Simulation summary

Within DFT (PBE), monoclinic ordered Sn0.5Si0.5O2 in C2, No. 5 (+3% biaxial strain parallel to (100)) is found to have a cell parameter a of 5.298 Å, a cell length b of 9.712 Å, a lattice parameter c of 9.272 Å, a calculated density of 2.936 g/cc, an avg. NN distance rNN of 1.712 Å and a minimum first-shell distance around Si of 1.627 Å. Within PBE+U, monoclinic Na3NiO8P2 in C2/c, No. 15 is found to have a net magnetic moment μ of 0.07 Bohr magnetons per atom. Within HSE06@PBE, triclinic ordered AgCd0.5Hg0.5AsS3 in P1, No. 1 is found to have a calculated bandgap energy of 2.21 eV. orthorhombic ordered Ba0.5Sr0.5TiO3 in Imm2, No. 44 was studied in GW (G0W0 from PBE), where its calculated bandgap energy equals 3.55 eV. When Ba0.5Sr0.5TiO3 (alloy, Pm-3m) is measured, the optical gap is 3.2 eV (film, spin-coated at 8000 rpm on Si, annealed at 850 C, Tauc plot from reflectance). monoclinic ordered Sn0.25Ge0.75Se0.75Te0.25 in Pm, No. 6 was studied in rev-vdW-DF2, where its average electron effective mass equals 0.23 m_e. Within HSE06@PBE, MgHgF4 in Cmmm (-1.6% biaxial strain in the (100) plane) is found to have a calculated Eg (direct) of 4.405 eV. Within PBE0@PBE, trigonal ordered WS1.5Te0.5 in P3m1, No. 156 (-1% uniaxial deformation along [1-100]) is found to have a calculated Eg (direct) of 2.372 eV. Within DFT (PBEsol), cubic BiBr6Cs2Li in Fm-3m, No. 225 (+0.5% uniaxial deformation along [111]) is found to have a cell parameter a of 11.06 Å, a calculated density of 4.715 g/cc, an avg. NN distance rNN of 2.952 Å, a minimum first-shell distance around Cs of 3.904 Å, a longest Cs–neighbour distance in the first coordination sphere of 3.922 Å and an average strain perpendicular to the loading direction of -0.143 %. Within DFT (PBE), rock-salt hafnium nitride is found to have a bulk modulus K of 270 GPa. As measured, it has a bulk modulus of 260 GPa. Within DFT (PBEsol), trigonal MoTe2V in P-3m1, No. 164 (remark: doubtful: it includes the strain energy of another functional's geometry) is found to have an E_f of -0.01 eV per atom. orthorhombic NbSe8W3 in Pmm2, No. 25 was studied in DFT-LDA (remark: doubtful: it includes the strain energy of another functional's geometry), where its E_f equals -0.67 eV per atom. rhombohedral MgNiO2 in R-3m, No. 166 was studied in DFT (PBEsol) (remark: doubtful: it includes the strain energy of another functional's geometry), where its E_f equals -1.71 eV per atom. Within r2SCAN meta-GGA, orthorhombic lanthanum aluminate (LaAlO3) in Imma, No. 74 is found to have an average volume per atom of 10.9 Å³/atom. As measured, LaAlO3 (Pm-3m) has a volume of 11.08 Å³/atom (diffraction). monoclinic Cd3HgSe6Zn2 in Cm, No. 8 was studied in r2SCAN meta-GGA, where its average volume per atom equals 26.9 Å³/atom. monoclinic Ag5Bi2Cu in Pm, No. 6 was studied in LAK, where its N(E) within ~0.2 eV of EF equals 0.293 states/eV per atom. HfNiSi2 in Pmm2 (at 5 GPa) was studied in DFT (PBEsol), where its cell parameter a equals 3.698 Å, its cell length b equals 12.68 Å, its lattice parameter c equals 4.779 Å, its calculated density equals 8.694 g/cc, its avg. NN distance rNN equals 2.414 Å and its minimum first-shell distance around Si equals 2.308 Å.